DFT results

We ran PBE on Sc$_{2}$BiAlO$_{6}$ (space group R3) (+4.5% [11$\bar{2}$0]/[0001] shear strain) and found that its hole effective mass (harmonic mean over directions) is 2.416 m0, its strain energy per atom is 5.125 meV atom⁻¹ and its shear stress component is 2.953 GPa.
Experiment gives Mg0.5Zn0.5O (alloy) a band gap of 4.5 eV (film). When MgZnO$_{2}$ (space group Cm) (ε_[100] = +1.5%, uniaxial) is calculated with PBEsol, the calculated bandgap is 1.79 eV.
We ran LDA on InGaAl₂O₆ (space group Cm) (+1.5% uniaxial strain along [001], other dimensions held) and found that its strain energy per atom is 2.064 meV atom⁻¹ and its uniaxial stress (tension positive) is 4.821 GPa.
When CuPt-ordered InGaAs$_{2}$ is calculated with PBE, the cell parameter a is 4.223 Å, the lattice parameter c is 20.74 Å, the mass per unit volume is 5.200 g/cm^3, the mean distance to the closest neighbouring atom is 2.539 Å, the minimum distance from As to its nearest neighbors is 2.485 Å and the maximum first-shell bond length around arsenic is 2.676 Å.
We ran rigid-ion Morse (force field) on Mg$_{2}$Zn$_{3}$O$_{5}$ (space group R3m) ((0001) plane strained biaxially by +2.4%) and found that its strain energy per atom is 9.812 meV atom⁻¹ and its mean in-plane normal stress in the tension-positive convention is 5.415 GPa.
When In$_{2}$Ga$_{3}$AlSb$_{6}$ (space group Cm) is calculated with PBEsol, the volume is 30.6 Å3/atom.
When Ga$_{5}$P$_{4}$As (space group Cm) is calculated with PET-OMAD-S (machine-learned potential), the incompressibility is 75 GPa.
We ran PBEsol on monoclinic Ge₂SeSO₆ (space group Pm) and found that its Ge-site bond length averaged over the 9 nearest neighbours is 2.792 Å.
When CuNi$_{3}$Al$_{4}$ (space group P4/mmm) (constrained to the PtNi$_{3}$Al$_{4}$ lattice) is calculated with PBEsol, the mean distance to the closest neighbouring atom is 2.506 Å and the Cu-site bond length averaged over the 14 nearest neighbours is 2.741 Å.
When W$_{6}$FeNi (space group Pm$\bar{3}$) is calculated with SevenNet-l3i5 (machine-learned potential), the incompressibility is 229 GPa.
When CsSnF3 (P21/c) is measured, the volume is 22.72 Å³/atom (296 K, diffraction). When cubic perovskite CsSnF$_{3}$ is calculated with PBEsol, the volume is 21.0 Å3/atom.
We ran MACE-MPA-0 (machine-learned potential) on Ti$_{3}$Mo$_{3}$Co$_{7}$ (space group R3m) ((11$\bar{2}$0) plane strained biaxially by -0.75%) and found that its strain energy per atom is 1.261 meV atom⁻¹ and its mean in-plane normal stress in the tension-positive convention is -2.126 GPa.
When Co$_{2}$Ni$_{7}$Cu$_{19}$ (space group P4mm) is calculated with PBE, the volume is 11.5 Å3/atom.
When Sc$_{5}$InAlN$_{7}$ (space group Cm) is calculated with PET-OMat-S (machine-learned potential), the lowest optical-branch frequency at the BZ center (negative for an imaginary mode) is 127.0 cm⁻¹.
We ran optB88-vdW on zinc-blende SnGe and found that its volume is 30.8 Å3/atom.
When MgCdS2 (space group R3m) (+2% biaxial strain in the (0001) plane) is calculated with r2SCAN, the calculated bandgap is 2.38 eV.